First-principles data

In the lab, NaF (Fm-3m) shows a bulk modulus of 51.4 GPa (4.2 K). Calculations on villiaumite (sodium fluoride) with BLYP yield a bulk modulus of 44 GPa.
With HSE06+D3, we obtain for EuF2 (europium difluoride) (space group Fm-3m, No. 225) a calculated least direct gap of 2.65 eV.
In experiments on KI (Fm-3m), the zone-centre LO phonon is 141 cm⁻¹ (rock salt). With BLYP, we obtain for KI (potassium iodide) (space group Fm-3m, No. 225) a highest phonon at Γ with LO-TO splitting of 120 cm⁻¹ and a LO phonon at Γ of 120 cm⁻¹.
In the lab, ScRu (Pm-3m) shows a formation enthalpy of -89 kJ/mol (powder, direct synthesis calorimetry). With optB88-vdW, we obtain for B2 ScRu (space group Pm-3m, No. 221) a formation energy of -0.61 eV/atom.
Experimentally, CdSiO3 (P21/c) has a volume of 12.62 Å³/atom (293 K, diffraction). With revPBE, we obtain for parawollastonite-type cadmium metasilicate a volume of 13.7 Å³/atom.
As measured, La2Ti2O7 (P21) has a = 7.81, b = 5.55, c = 13.02 Å (X-ray diffraction, on the paper's own axes). Calculations on layered perovskite lanthanum dititanate (space group P2_1, No. 4) with r2SCANh yield a lattice constant a of 7.766 Å, a lattice constant b of 5.552 Å, a lattice constant c of 13.052 Å and a cell angle β of 98.57 degrees.
Measurements on Na2Ti3O7 (P21/m) find an optical gap of 3.7 eV (pristine, undoped, UV-vis diffuse reflectance). With hybrid DFT (HSE06), we obtain for Na2Ti3O7 (sodium trititanate) (space group P2_1/m, No. 11) (based on the r2SCAN crystal structure) a calculated band gap of 4.82 eV.
Calculations on rhombohedral perovskite cesium germanium trichloride with DFT (PBE) yield a volume of 34.0 Å³/atom.
When Ta3N5 (Cmcm) is measured, the formation enthalpy is -849.8 kJ/mol (powder, high-temperature oxide melt drop solution calorimetry). Calculations on Ta3N5 (space group Cmcm) with AM05 yield a formation energy of -1.04 eV/atom.
With r2SCAN0, we obtain for KAsSe2 (space group Cc, No. 9) a calculated least direct gap of 3.31 eV.
Measurements on Sr2Co2O5 (Ima2) find an ordered moment of 3.12 μB (for Co, give or take 0.13, the larger of two, on the octahedral site, at 10 K, by neutron diffraction, on a powder). Calculations on brownmillerite-type Sr2Co2O5 (space group Ima2, No. 46) with optB86b-vdW yield a spin moment of Co of 2.45 μB and a spin moment of O of 0.35 μB.
Calculations on Sr2(VO)3(SeO3)5 (space group Pnma, No. 62) with r2SCAN+D4 yield a spin moment of V of 0.70 μB.